Compound & Space group & System & Method & Remark & Result & lab value \\
\hline
SnBiTlHgBr₄ & Cm & - & r²SCAN & - & ρ 5.877 g/cm^3; average nearest-neighbor distance 2.902 Å; lattice parameter a 15.58 Å; b 4.879 Å; c 8.296 Å; conventional unit cell angle β 109.5 ° & - \\
antiferrodistortive TiSrO₃ & - & +2% uniaxial strain parallel to [100] & rigid-ion Morse (force field) & doubtful & volume per atom 12.2 Å^3/atom & unstrained TiSrO3 (I4/mcm): volume = 11.84 Å³/atom (diffraction) \\